{"formula": "YRh2NiB", "sg": "P4/mmm", "case": "-1% uniaxial strain along [100]", "xc": "r2SCAN-L", "calculated band gap Eg [eV]": 0.0}
{"formula": "ordered Ga0.25Al0.75As0.25Sb0.75", "sg": "Amm2, No. 38", "case": "under 2 GPa pressure", "xc": "HSE06", "calculated band gap Eg [eV]": 0.6}
{"formula": "SnHf2SSe5", "sg": "P3m1, No. 156", "case": "+2.4% uniaxial strain parallel to [11-20]", "xc": "rVV10", "calculated band gap Eg [eV]": 0.3}
{"formula": "Sc2S3", "sg": "P21/m, No. 11", "xc": "DD-r2SCANH", "calculated band gap Eg [eV]": 2.7, "lab value": "Sc2S3 (Fddd): band gap 2.53 eV (powder, diffuse reflection spectroscopy)"}
{"formula": "Bi3YO2S4", "sg": "Cm, No. 8", "xc": "LDA", "calculated band gap Eg [eV]": 1.5}
{"formula": "MoTa2CB2", "sg": "Pm, No. 6", "xc": "AM05", "calculated band gap Eg [eV]": 0.0}
{"formula": "Al4N2AsSb", "sg": "Pmm2, No. 25", "xc": "HSE06", "calculated band gap Eg [eV]": 0.0}
{"formula": "ZnCuBa4", "sg": "P4/mmm, No. 123", "case": "same cell size and shape as Ba4AgZn", "xc": "r2SCAN+SOC", "calculated band gap Eg [eV]": 0.0}
{"formula": "RuNbTa2", "sg": "P4/mmm, No. 123", "case": "ε_biax = -0.75% in the (100) plane", "xc": "HSE06", "calculated band gap Eg [eV]": 0.0}
{"formula": "Cu2CdSnTe4", "sg": "I-42m", "xc": "HSE06", "calculated band gap Eg [eV]": 0.7}
{"formula": "PbSnZn2Sb4", "sg": "I-4, No. 82", "xc": "PBEsol+D3", "calculated band gap Eg [eV]": 0.0}
{"formula": "AuCd3Ba2Ge4", "sg": "C222, No. 21", "xc": "PBEsol", "calculated band gap Eg [eV]": 0.0}
{"formula": "ordered Hf0.5Zr0.5S0.75Se1.25", "sg": "P3m1, No. 156", "case": "ε_biax = -1.5% in the (0001) plane", "xc": "HSE06+D3(BJ)", "calculated band gap Eg [eV]": 0.5}
{"formula": "rock-salt MgSe", "sg": "Fm-3m", "case": "-3% uniaxial strain along [111], other dimensions held", "xc": "HSE06", "calculated band gap Eg [eV]": 2.5, "lab value": "unstrained MgSe (zinc blende, F-43m): band gap 4.05 eV (300 K)"}
{"formula": "CdPt3", "sg": "Pm-3m, No. 221", "xc": "HSE06", "calculated band gap Eg [eV]": 0.0}
{"formula": "BiPb2K4Sb3", "sg": "Cm, No. 8", "xc": "PBEsol", "calculated band gap Eg [eV]": 0.0}